Simulation summary

rhombohedral WMoS4 [R3m, No. 160], P at the S position (PS) (site 4 of 4), 1 in 16; GFN1-xTB (tight binding) (remark: doubtful: it relaxed to a cell whose proportions differ from the given one's by over 8%); calculated widest band gap in the vicinity of the Fermi level: 0.957 eV; calculated E_gap (HOMO-LUMO): 0.000 eV [measured: Mo0.5W0.5S2 (R3m): optical gap = 1.87 eV (nanostructure, 1 layer, 295 K, reflectance contrast)]
Ta3Ge2Si4, (001) film, about 13 Å thick ({0001} on the underlying hexagonal axes), with Sn for the outermost Si; DFT-PBEsol; D(E) averaged from about 0.2 eV below to about 0.2 eV above E_F: 0.629 states/eV per atom
Sc3AlN4 [R-3m], (11-20) surface, 4.7 Å film; DFT-HSE06; CBM depth below vacuum: 2.9 eV
tetragonal NiS [P4_2/mmc, No. 131], neutral vacant S site (VS), 32-atom cell; DFT-PBE; average nearest-neighbor outward relaxation at the defect site: 0.004 Å; largest host-atom relaxation distance: 0.061 Å
rhombohedral MgZnTe2 [R3m, No. 160], neutral vacant Zn site (VZn) (site 1 of 2), 32-atom cell, from the pure elements; DFT-r2SCAN; formation enthalpy: 2.9 eV
monoclinic CuGaAsCl [Cc, No. 9], (010) surface plane, 11.8 Å film; PBE+D4; calculated minimum direct band gap: 0.880 eV
trigonal MoSSe [P3m1, No. 156], two-dimensional crystal, 2 layers; rVV10; CBM depth below vacuum: 4.8 eV
cubic In4Sb3As [P-43m, No. 215]; RPBE+D3; mixing energy relative to InAs and InSb in the F-43m structure: 14.06 meV/atom